Calculated properties

With PBEsol, we obtain for Mg2HfAu2Ga2 (R-3m) an atomic volume of 18 Å³/atom.

With PBEsol, we obtain for OP3Zr4 (Cmmm) an atomic volume of 16 Å³/atom.

With PET-OMat-S (machine-learned potential), we obtain for Mo2Nb3Ti2 (R-3m) an atomic volume of 17 Å³/atom.

With N12, we obtain for CsKNa2Mg4P4 (I4mm) an atomic volume of 25 Å³/atom.

Calculations on Co6Hf7 (R-3m) with r2SCAN yield an atomic volume of 16 Å³/atom.

Calculations on CaK2Se4Ti (P2/m) with PBEsol yield an atomic volume of 26 Å³/atom.

Calculations on Au2BiSn (Pmmn) with PBEsol yield an atomic volume of 24 Å³/atom.

Calculations on Cd2SSn2Te3 (P4/mmm) with WC yield an atomic volume of 28 Å³/atom.

With HSE06, we obtain for AgSSeY (P21) (at p = 6 GPa) an atomic volume of 21 Å³/atom.

With PET-OMat-S (machine-learned potential), we obtain for Hf3Ti3Ni4Zn2 (I4/mmm) (I4/mmm order with 78% unlike pairs) an atomic volume of 15 Å³/atom.

With PET-OMat-S (machine-learned potential), we obtain for Mg2PbHg4Se7 (R3m) (at 4 GPa) an atomic volume of 28 Å³/atom.

With vdW-DF3-opt1, we obtain for Ti4PdCu (P4/mmm) an atomic volume of 15 Å³/atom.

With r2SCAN, we obtain for Au5CaSi2 (Immm) (-1% uniaxial strain parallel to [010]) an atomic volume of 19 Å³/atom.

With BEEF-vdW, we obtain for Al2FeMg2S6 (C2/m) (remark: doubtful: the cell isn't fully relaxed) an atomic volume of 18 Å³/atom.

Calculations on Mg3Mn3Se2Te4 (P3m1) with HSE06 yield an atomic volume of 31 Å³/atom.

With MACE-MPA-0 (machine-learned potential), we obtain for Al3As4In (Cmmm) an atomic volume of 20 Å³/atom.

Calculations on Ag3AuCaIn2Mg (R3m) (ordered, space group R3m, 17% unlike pairs) with SevenNet-0 (machine-learned potential) yield an atomic volume of 21 Å³/atom.

Calculations on AlB5N6 (P3m1) with GFN1-xTB (tight binding) yield an atomic volume of 7 Å³/atom.

With r2SCAN, we obtain for ZnAu2Ga (P63/mmc) (at 5 GPa) an atomic volume of 17 Å³/atom.

With EAM (force field), we obtain for Fe7Ni3 (C2/m) (-1% uniaxial strain parallel to [001]) an atomic volume of 11 Å³/atom.

With r2SCAN, we obtain for CuIrN4 (Cmmm) an atomic volume of 10 Å³/atom.

Calculations on C2H7N3O2 (P-1) with PET-OMat-S+D3(BJ) (machine-learned potential) yield an atomic volume of 8 Å³/atom. When it is measured, the volume is 7.98 Å³/atom (293 K, diffraction).

With PET-MAD-S 1.6 (machine-learned potential), we obtain for Ti2Ta5 (R-3m) (+2% uniaxial strain along [11-20]) an atomic volume of 18 Å³/atom.

Calculations on Se4V5 (I4/m) ((001)-plane biaxial strain: +2.25%) with PET-MAD-S 1.6 (machine-learned potential) yield an atomic volume of 16 Å³/atom.